Simulation summary

- rhombohedral BaPtF in #166: PET-MAD-S 1.6 (machine-learned potential) average volume per atom 23.2 A^3/atom
- rhombohedral CdZn2In2O6 in #160, +3% biaxial strain in the (11-20) plane: DFT-HSE06 (remark: doubtful: two programs disagree under PBEsol) energy relative to the unstrained structure 14.11 meV atom⁻¹
- orthorhombic Fe2MnPd in #65: DFT-PBEsol (remark: not the ground state) density ρ 9.097 g/cc, mean NN distance 2.547 Å, lattice constant a 5.094 Å, unit cell dimension b 7.596 Å, lattice parameter c 2.576 Å, average distance from the Mn site to its 12 nearest neighbors 2.603 Å
- trigonal HfVInC in #164, on the lattice of TiVInC: DFT-r2SCAN mean NN distance 2.287 Å, average distance from the Hf site to its 3 nearest neighbors 2.185 Å
- antiperovskite Co3MgC: OFR2 average volume per atom 10.4 A^3/atom
- rhombohedral LaRhF6 in #148, on the lattice of YRhF6: DSH theoretical direct band gap 8.340 eV
- monoclinic ordered In0.75Al0.25P in #6: evGW0@r²SCAN theoretical bandgap energy 2.04 eV; vs experiment: In0.75Al0.25P (alloy, P63mc): band gap 2.05 eV (nanostructure, 300 K, cathodoluminescence)
- monoclinic SrW2O6 in #12, -1.5% biaxial strain in the (001) plane, other dimensions held: DFT-r2SCAN lowest optical phonon frequency at Γ (imaginary shown as negative) 108.0 cm^-1
- rhombohedral Sn2Hg2ZnS5 in #160: DFT-HSE06 average volume per atom 28.0 A^3/atom
- Sc2GeS4 in R-3m: r²SCAN+D3(BJ) E_form -0.97 eV atom⁻¹
- rhombohedral Lu2NS in #160: DFT-PBEsol bulk resistivity at room temperature 29.7 μΩ-cm
- CsLi2Sb in R-3m: PET-MAD-S 1.6 (machine-learned potential) average volume per atom 32.4 A^3/atom
- rhombohedral Pb3Sn2Se4Te in #160: optB88-vdW theoretical direct band gap 0.160 eV
- cubic KAg3ZrSe4 in #215: DFT-HSE06 average volume per atom 30.8 A^3/atom
- monoclinic Ti2HgBr4 in #12: DFT (LDA) average volume per atom 25.7 A^3/atom
- In2SnTe4S in P1: B1WC (remark: doubtful: it includes the strain energy of another functional's geometry) ΔE_mix vs. P1 In2SnS5 and P1 In2SnTe5 16.62 meV atom⁻¹
- Rb2ZrClI3Br2 in Cm, +3% uniaxial strain along [001]: DFT-HSE06 average volume per atom 41.4 A^3/atom
- trigonal Sn3As2Se6 in #147: HISS average volume per atom 28.4 A^3/atom
- monoclinic ordered In0.75Ga0.25P0.75As0.25 in #6, -1.5% biaxial strain in the (001) plane: PET-OMAD-S+D3(BJ) (machine-learned potential) energy relative to the unstrained structure 4.268 meV atom⁻¹, mean in-plane normal stress in the tension-positive convention -1.931 GPa
- trigonal ordered In0.25Ga0.75Te0.75S0.25 in #156, -2% biaxial strain in the (0001) plane: DFT (LDA) theoretical bandgap energy 0.57 eV
- tetragonal AgCuAsO4 in #82: MGGAC largest atomic spin magnetic moment 0.704 μ_B
- Ti6O in P-31m, -2% uniaxial strain along [11-20]: DFT-r2SCAN (remark: without LO-TO splitting) ω_max(Γ) 521 cm^-1
- BaCa3Pd in Pm-3m: AM05 (remark: doubtful) D(E) averaged from about 0.2 eV below to about 0.2 eV above EF 0.736 states/eV per atom
- cubic Rb6OTe2 in #225: N12 E_form -0.86 eV atom⁻¹
- tetragonal CsRbSe in #131: DFT-PBEsol average volume per atom 45.1 A^3/atom
- tetragonal BeInAlSe4 in #82: PET-OMat-S (machine-learned potential) (remark: without LO-TO splitting) ω_max(Γ) 479 cm^-1
- monoclinic Mg2HgTe3 in #9: PBEsol+D3 harmonic mean of the directional hole effective masses 0.330 m₀
- rhombohedral ZnO in #160: DFT-PBEsol theoretical direct band gap 0.646 eV; vs experiment: ZnO (P63mc): band gap 3.44 eV (0 K, direct)
- Fe3Rh4Ge in P4/mmm, at 8 GPa: r²SCAN+rVV10 theoretical bandgap energy 0.00 eV
- SnSi7 in Cm, +1.6% biaxial strain in the (001) plane: GFN1-xTB (tight binding) (remark: without LO-TO splitting) ω_max(Γ) 456 cm^-1
- tetragonal Cu2Co2PtNi in #123, +0.5% biaxial strain in the (001) plane: DFT-PBEsol (remark: without LO-TO splitting) ω_max(Γ) 280 cm^-1
- monoclinic Mg2SnHg3Se3Te3 in #8: DFT-HSE06 (remark: without LO-TO splitting) ω_max(Γ) 268 cm^-1